formula & symmetry & case & theory & remark & top zone-centre optical mode [cm⁻¹] & expt. \\
\hline
tetragonal InBP2 & No. 115 & - & PET-MAD-S 1.6 (machine-learned potential) & without LO-TO splitting & 695 & - \\
antiperovskite SnCa3O & No. 221 & - & LDA & without LO-TO splitting & 326 & - \\
SiGe & P-6m2 & -0.5% biaxial strain in the (10-10) plane & PET-OMat-S (machine-learned potential) & without LO-TO splitting & 453 & Si0.5Ge0.5 (diamond-type random alloy, Fd-3m): highest zone-centre phonon = 490 cm⁻¹ (film, 300 K, Raman scattering) \\
trigonal MoTaN2 & No. 164 & - & PBEsol & without LO-TO splitting & 606 & - \\
cubic Ti2Ni & No. 225 & - & vdW-DF-C09 & without LO-TO splitting & 261 & - \\
2H-AlN & - & - & BLYP & without LO-TO splitting & 706 & AlN (F-43m): highest zone-centre phonon = 646 cm⁻¹ (film, infrared spectroscopic ellipsometry) \\
rock-salt NaI & - & - & PBE+D3(BJ) & doubtful; without LO-TO splitting & 141 & NaI (Fm-3m): highest zone-centre phonon = 115 cm⁻¹ (film, far-infrared transmission) \\
tetragonal Zr2PbCaO6 & No. 123 & - & MACE-MPA-0 (machine-learned potential) & without LO-TO splitting & 774 & - \\